Calculated properties

trigonal BiCaF6 (#147) / GGA-PBEsol / density ρ: 3.480 g/cm^3 / mean nearest-neighbour distance: 2.132 Å / unit-cell parameter a: 6.216 Å / c-axis lattice parameter: 15.53 Å
monoclinic Cd2Ca5 (#15) / GGA-PBEsol / density ρ: 3.016 g/cm^3 / mean nearest-neighbour distance: 3.239 Å / unit-cell parameter a: 16.44 Å / b-axis lattice constant: 6.356 Å / c-axis lattice parameter: 9.062 Å / interaxial angle β in the conventional cell: 98.40 °
tetragonal Ag2Au2Ti7Zr (#107), biaxial ε_∥ = +0.75%, (001) plane / PBEsol+DMFT / calculated energy band gap: 0.00 eV
cubic GaWCl6 (#216) / HSE / electronic density of states near the Fermi level (within about 0.2 eV): 0.899 states/eV per atom
rhombohedral Al6BAs7 (#160) / MACE-MPA-0 (machine-learned potential) / Hill shear modulus: 34.16 GPa / E_Hill: 90.14 GPa / elastic tensor component C11: 134.9 GPa / elastic tensor component C12: 62.30 GPa / elastic tensor component C13: 50.73 GPa / elastic tensor component C33: 151.7 GPa
trigonal Sn4TaS6Se4 (#156) / HSE / electronic density of states near the Fermi level (within about 0.4 eV): 0.123 states/eV per atom
NpSO5, two-dimensional crystal, ε_biax = +3.6% in plane / r²SCAN / max. atomic spin moment m_s: 1.129 μ_B
Fe3Pd3Ni2 (Pmmm) / EAM (force field) / wavenumber of the lowest-lying optical phonon at the Brillouin zone centre (negative if imaginary): 104.8 cm^-1
orthorhombic CoMoWTi (#44), ε = +1% along [010], all other strain components zero / GGA-PBEsol / net magnetization: 0.26 μB per atom
monoclinic CrTi2Zr2N5 (#8), spin spiral with a rotation angle of 120° / r²SCAN / calculated energy band gap: 0.00 eV
CrSBr (Pmmn), on the lattice of CrSCl / DFT-LDA / calculated energy band gap: 0.00 eV [experiment: unstrained CrSBr (FeOCl-type layered, Pmmn): band gap = 1.54 eV (scanning tunnelling spectroscopy)]
CsKPb2As2 (P3m1) / rSCAN / hole effective mass m_h* harmonically averaged over directions: 0.411 m0
SiGe (P-6m2), -1.5% biaxial strain in the (10-10) plane / Tersoff (force field) / volume: 20.8 A^3/atom
trigonal La6O6SeS2 (#162), keeping the Yb6O6SeS2 lattice / GGA-PBEsol / B_0: 273 GPa
orthorhombic Pd2EuSrAs2 (#44) / r²SCAN / net magnetization: 1.11 μB per atom
pseudobrookite-type TiAl2O5, biaxial ε_∥ = +2.4%, (001) plane / r²SCAN / hole effective mass m_h* harmonically averaged over directions: 0.997 m0 / average of the two in-plane principal stresses (tension taken as positive): 9.024 GPa